Computed values

Calculations on Y2O2Se (P-3m1) with HSE06+BSE yield a refractive index at 589 nm with excitons of 2.357.

Calculations on HfSn2S5Se (Cm) (-3% uniaxial strain along [001]) with rVV10 yield a lowest optical phonon at the zone centre (negative if imaginary) of 35.15 cm⁻¹.

Calculations on PdAuNiSn2 (P3m1) (+1% biaxial strain in the (10-10) plane) with GGA-PBEsol yield a lowest optical phonon at the zone centre (negative if imaginary) of 58.49 cm⁻¹.

With r²SCAN+SOC, we obtain for AgCu5 (P4/mmm) (-1.5% uniaxial strain along [110]) a density of states within about 0.2 eV of the Fermi level of 0.286 states/eV per atom.

Calculations on MgCd2HgS4 (Pm) (-2.4% uniaxial strain along [001]) with r²SCAN yield a static dielectric constant of 10.0.

Calculations on Ba2Bi2O2TeS2 (C2/m) with LDA (remark: doubtful: it includes the strain energy of another functional's geometry) yield a formation energy of -1.62 eV/atom.

Calculations on Sr3In2O5Se (P4/mmm) (on the lattice of Ba3In2O5Se) with HSE06 (remark: without LO-TO splitting) yield a highest zone-center phonon of 657 cm-1.

Calculations on HfTiSnO6 (P312) (at 3 GPa) with r²SCAN yield a static dielectric constant of 29.4.

With HSE06, we obtain for TaAuCuZn (F-43m) a volume of 15.4 Å³/atom.

Calculations on RbPtO6I (P312) with r²SCAN yield a calculated band gap of 2.57 eV.

Calculations on Cs2AgAuTiS4 (C222) (at 1 GPa) with HSE06 yield a calculated band gap of 2.13 eV.

With r²SCAN, we obtain for Ti2VGe6 (C222) an electron-phonon coupling constant λ of 0.298 and an electrons' mean free path at 300 K of 8.651 nm.

Calculations on NbRhSn (F-43m) (+1.5% uniaxial strain along [111], other dimensions held) with PBEsol+SOC yield a calculated band gap of 0.62 eV.

Calculations on La2BiSb2 (Immm) with GGA-PBEsol yield a lowest optical phonon at the zone centre (negative if imaginary) of 54.04 cm⁻¹.

With PET-OMAD-S (machine-learned potential), we obtain for BaPbC4N4S4 (C2) a shear modulus (Hill average) of 11.82 GPa, a Young's modulus (Hill average) of 29.99 GPa, a highest zone-centre vibration of the computed cell of 2040 cm⁻¹, an energy of mixing from PbC2N2S2 and BaC2N2S2 in the C2/c structure of 4.580 meV/atom, a Poisson's ratio (Hill average) of 0.269 and a longitudinal speed of sound in a polycrystal of 3.296 km/s.

With SevenNet-0 (machine-learned potential), we obtain for SrLu2S2H4 (I4/mmm) a volume of 14.5 Å³/atom.

With PET-MAD-S 1.6+D3(BJ) (machine-learned potential), we obtain for MgCdSTe (Pmm2) (-1.5% biaxial strain in the (001) plane) a volume of 28.1 Å³/atom.

In the lab, SrIn2O4 (Pnma) shows a static permittivity of 12.3 (polycrystal, 96.5% dense, microwave dielectric measurement). With r²SCAN, we obtain for strontium indate (C2) a static dielectric constant of 11.0.

Calculations on orthorhombic Ag3Sn (+1% biaxial strain in the (001) plane) with GGA-PBEsol yield a lowest optical phonon at the zone centre (negative if imaginary) of 67.83 cm⁻¹.

Calculations on BaAgS2 (P4/mmm) with HSE06 yield a calculated band gap of 0.00 eV.

With GGA-PBEsol, we obtain for Ag2ZnSiO4 (Pc) (+0.5% uniaxial strain along [001]) an energy relative to the unstrained cell of 0.045 meV/atom and a uniaxial stress, positive in tension of 0.247 GPa.

Calculations on Pt2AgGa (P4/mmm) with r²SCAN yield a resistivity from phonons at 300 K (in the basal plane) of 4.141 μΩ cm, a resistivity from phonons at 300 K (along c) of 3.288 μΩ cm, an electron-phonon coupling constant λ of 0.158 and an electrons' mean free path at 300 K of 34.19 nm.

Calculations on ZnGeS2 (R3m) (on the lattice of ZnGeSe2) with r²SCAN+rVV10 yield a calculated smallest direct gap of 1.723 eV.

With evGW0@r²SCAN, we obtain for aluminum niobate (P2/c) (+2% biaxial strain in the (100) plane) a calculated smallest direct gap of 5.228 eV.